{"formula": "AgCdFeF6 (silver cadmium iron fluoride)", "sg": "P321", "xc": "PBE+U", "a-axis lattice constant [angstrom]": 9.543, "c [angstrom]": 5.182}
{"formula": "intermetallic Lu12Fe2Pb3", "sg": "I4/mmm", "xc": "PBE", "magnetic moment [μ_B/atom]": 0.08}
{"formula": "intermetallic Mn6IrPt", "sg": "P-6m2", "xc": "PBE", "formation energy [eV/atom]": -0.18}
{"formula": "Na3Cl2I", "sg": "P-3m1", "case": "+2.4% biaxial strain in the (0001) plane, other dimensions held", "xc": "PBE", "remark": "without LO-TO splitting", "highest-frequency Γ mode without LO–TO splitting [cm⁻¹]": 199}
{"formula": "Cu3Cr2MnO6 (copper chromium manganese oxide)", "sg": "C2/m", "xc": "PBE+U", "largest local magnetic moment (spin contribution) [μB]": 4.070}
{"formula": "HfZrO4 (hafnium zirconate)", "sg": "R-3m", "xc": "r2SCAN", "mean atomic volume [Å3/atom]": 10.8}
{"formula": "GeSn5N8", "sg": "F-43m", "case": "under uniaxial strain of +3% in the [001] direction", "xc": "r2SCAN", "theoretical minimum vertical band gap [eV]": 0.606}
{"formula": "Cu4ICl3", "sg": "P-43m", "case": "(111) plane strained biaxially by -3%", "xc": "LDA", "harmonic mean of the directional hole effective masses [mₑ]": 0.943, "ΔE vs. the undeformed cell [meV atom⁻¹]": 5.609, "average in-plane stress (σ_xx + σ_yy)/2 (tensile > 0) [GPa]": -0.701}
{"formula": "LiMo3S6 (lithium molybdenum sulfide)", "sg": "P-3m1", "xc": "GFN1-xTB (tight binding)", "wavenumber of the lowest-lying optical phonon at the Brillouin zone centre (negative if imaginary) [cm⁻¹]": 28.77}
{"formula": "Ni5Te8", "sg": "P-3m1", "xc": "PET-OMat-S (machine-learned potential)", "C44 [GPa]": 27.32}
{"formula": "orthorhombic dibarium silicate", "sg": "Pnma", "case": "(010) plane strained biaxially by +0.75%", "xc": "PBEsol", "remark": "doubtful", "harmonic mean of the directional hole effective masses [mₑ]": 3.070}
{"formula": "RuO2", "sg": "P42/mnm", "case": "-1.2% biaxial strain in the (001) plane", "xc": "PET-MAD-S 1.6 (machine-learned potential)", "mean atomic volume [Å3/atom]": 10.2, "measured": "unstrained RuO2 (P42/mnm): volume 10.45 Å³/atom (diffraction)"}
{"formula": "VMo3C2 (vanadium molybdenum carbide)", "sg": "Pc", "xc": "PBEsol", "DOS within ~0.4 eV of E_F [states/eV per atom]": 0.576}
{"formula": "Na4CuCoF8 (sodium copper cobalt fluoride)", "sg": "I4/mcm", "xc": "PBE+U", "magnetic moment [μ_B/atom]": 0.00}
{"formula": "BaCo2Bi2O (barium cobalt bismuth oxide)", "sg": "P4/mmm", "xc": "PBE", "magnetic moment [μ_B/atom]": 0.58}
{"formula": "LuNbO4 (lutetium orthoniobate)", "sg": "P-4m2", "case": "under 12 GPa", "xc": "PBEsol", "remark": "doubtful", "a-axis lattice constant [angstrom]": 3.475, "c [angstrom]": 5.098, "avg. NN distance r_NN [angstrom]": 2.051, "average nearest-neighbor distance at the 4-coordinate Lu site [angstrom]": 2.102}
{"formula": "pyrochlore ytterbium dititanate", "xc": "MS2", "CBM effective mass [mₑ]": 0.99}
{"formula": "MgGeNAs", "sg": "P3m1", "xc": "PBEsol", "remark": "without LO-TO splitting", "highest-frequency Γ mode without LO–TO splitting [cm⁻¹]": 684}
{"formula": "CuPt-type InGaP2", "case": "(0001) plane strained biaxially by -0.75%", "xc": "MACE-MPA-0+D3(BJ) (machine-learned potential)", "remark": "without LO-TO splitting", "highest-frequency Γ mode without LO–TO splitting [cm⁻¹]": 356, "measured": "unstrained InGaP2 (alloy, F-43m): highest zone-centre phonon 372 cm⁻¹ (infrared transmission)"}
{"formula": "PtPdSi2", "sg": "P21/m", "xc": "LAK", "remark": "doubtful: it includes the strain energy of another functional's geometry", "formation energy [eV/atom]": -0.47}
{"formula": "cubic CaTiO3", "sg": "Pm-3m", "xc": "PBE", "theoretical minimum vertical band gap [eV]": 2.323, "measured": "CaTiO3 (orthorhombic perovskite, Pnma): smallest direct gap 3.5 eV (Gamma-Gamma, approximate)"}
{"formula": "GeC5", "sg": "P3m1", "case": "under biaxial strain of +2.4% in the (0001) plane, other dimensions fixed", "xc": "PBEsol", "low-frequency dielectric constant": 8.4}
{"formula": "Cd4SbB3O10", "sg": "Cm", "case": "-3% biaxial strain in the (010) plane, other dimensions held", "xc": "LDA", "CBM effective mass [mₑ]": 1.00}
{"formula": "SnSi11 (tin silicide)", "sg": "Cm", "case": "under 4 GPa", "xc": "r2SCAN", "maximum first-shell Sn–neighbour separation r_max [angstrom]": 2.533, "dilatation ΔV/V [%]": -4.591}
{"formula": "InGaSSe", "case": "sheet, both in-plane lattice constants changed by +1.5%", "xc": "SCAN", "CBM depth below vacuum [eV]": 4.62}
{"formula": "RbCeOSe", "sg": "Pmm2", "case": "+3.6% biaxial strain in the (001) plane", "xc": "PBEsol", "maximum first-shell O–neighbour separation r_max [angstrom]": 2.196, "out-of-plane strain normal to (001) [%]": -5.016}
{"formula": "rock-salt lithium chloride", "xc": "PBE", "mean electronic dielectric constant ε_∞": 2.948, "direction-averaged n(0)": 1.717, "Δn (n_e − n_o)": 0.000, "measured": "electronic permittivity 2.78, refractive index 1.662 (NaCl type, at 589 nm, 291 K)"}
{"formula": "Hf6AlSiC4", "sg": "P-6m2", "xc": "LDA", "formation energy [eV/atom]": -0.91}
{"formula": "CrMnB4 (chromium manganese boride)", "sg": "Pmmm", "case": "fixed NbMnB4 cell", "xc": "PBE", "magnetic moment [μ_B/atom]": 0.28}
{"formula": "cubic Ag2O", "sg": "Pn-3m", "xc": "SCAN", "mean atomic volume [Å3/atom]": 17.7, "measured": "volume 17.50 Å³/atom (diffraction)"}
{"formula": "Cd3PAs", "sg": "Cmme", "xc": "PET-MAD-S 1.6 (machine-learned potential)", "G_H [GPa]": 19.98, "VRH Young's modulus [GPa]": 53.68}
{"formula": "CsCuSnN2 (cesium copper tin nitride)", "sg": "P-4m2", "xc": "PET-MAD-S 1.6 (machine-learned potential)", "formation energy [eV/atom]": 0.34}